formula	symmetry	system	theory	remark	computed band gap Eg [eV]	experiment
trigonal Hf4ZrS2Se8	P-3m1, No. 164	-	DFT-PBE	-	0.21	-
marcasite-type osmium diphosphide	Pnnm, No. 58	-	DFT-HSE06	-	1.44	optical gap 1.2 eV (ceramic, 298 K, approximate, sintered sample, diffuse reflectance)
hexagonal cesium magnesium bromide (CsMgBr3)	P63/mmc, No. 194	in the CsCdBr3 lattice	DFT-PBEsol	-	3.77	-
orthorhombic Mn2FePd3	Cmmm, No. 65	-	DFT (LDA)	-	0.00	-
wurtzite aluminum nitride	P63mc, No. 186	(0001) plane strained biaxially by +1.5%, remaining dimensions unchanged	HSE06@PBE	-	5.24	unstrained AlN (hexagonal, P63mc): band gap 6.0 eV
InGa3Te2Se2	P3m1	at 2 GPa	DFT (LDA)	doubtful: the gap is so narrow that the bands may be crossed or inverted	0.03	-
orthorhombic TiVW2N2	C222, No. 21	-	DFT-PBE	-	0.00	-
Al2PAs	Pm	-	HSE06@PBE	-	2.01	-
orthorhombic In2GaN2Sb	Imm2, No. 44	-	DFT-r2SCAN	-	0.00	-
tetragonal lithium zinc phosphate (LiZnPO4)	I-4, No. 82	+2% uniaxial deformation along [001]	GW (G0W0@PBE)	-	7.01	-
Pt2Ni2GeSi3	Pm	+1.6% biaxial strain in the (001) plane, other dimensions held	revPBE	-	0.00	-
orthorhombic bismuth oxide (Bi2O3)	Fdd2, No. 43	(010) in-plane biaxial strain of +2%	DFT-PBE	-	1.66	unstrained Bi2O3 (cubic): band gap 2.9 eV (300 K, approximate)
cubic Ir3MgN	Pm-3m, No. 221	-	PW91	-	0.00	-
W3MoO12	P4/mmm	-	DFT-PBE	-	0.21	-
rhombohedral LiBiTi2O6	R3, No. 146	(0001) in-plane biaxial strain of -1.5%	DFT-PBE	-	2.63	-
BaTi3O6	P4/mmm	-	vdW-DF-cx	-	0.00	-
orthorhombic BaPbHf2O6	Pmm2, No. 25	-	PBE0@PBE	-	5.69	-
Cs4CdPb3Br12	Im-3m	-	LAK	-	2.32	-
tetragonal K5SrCaP3	I-4m2, No. 119	-	PBE0@PBE	-	1.68	-
Ni3Au3Sn2	R-3m	+1% biaxial strain in the (10-10) plane	DFT-PBEsol	-	0.00	-
ZB indium phosphide	-	-	HSE06+D3(BJ)	-	1.21	band gap 1.34 eV (zinc blende, 300 K)
monoclinic Mg2ScGa3O8	Cm, No. 8	(001) in-plane biaxial strain of -0.75%	DFT-PBE	-	2.55	-
trigonal Al2NP	P3m1, No. 156	-	DFT-HSE06	-	0.21	-
orthorhombic Zr2Ti2NbN5	Immm, No. 71	(100) in-plane biaxial strain of +3%	LAK	-	0.00	-
zincblende zinc sulfide	F-43m, No. 216	-	HSE06@PBE	-	3.41	band gap 3.7 eV (295 K, optical transmission)
InGaPSb	Pmm2	+1.2% biaxial strain in the (100) plane	DFT-PBEsol	-	0.00	-
orthorhombic CdZn3STe3	Pmm2, No. 25	-	HSE03	-	1.19	-
orthorhombic TiWO5	Pmn21, No. 31	(001) in-plane biaxial strain of +2.4%	DFT-r2SCAN	-	1.62	-
monoclinic ordered Ge0.25Si0.75	Cm, No. 8	uniaxial strain ∥ [100]: +1.5%, transverse dimensions constant	HSE06@PBE	-	1.05	-
tetragonal zirconium germanate (ZrGeO4)	I41/a, No. 88	-	HSE06@PBE	-	5.98	-
trigonal WMoSTe3	P3m1, No. 156	-	GW (G0W0@PBE)	doubtful: the step to a band edge, which was taken from another method's bands, may not hold here	0.60	-
trigonal AlYO3	P3m1, No. 156	at 4.5 GPa	DFT-HSE06	-	4.72	-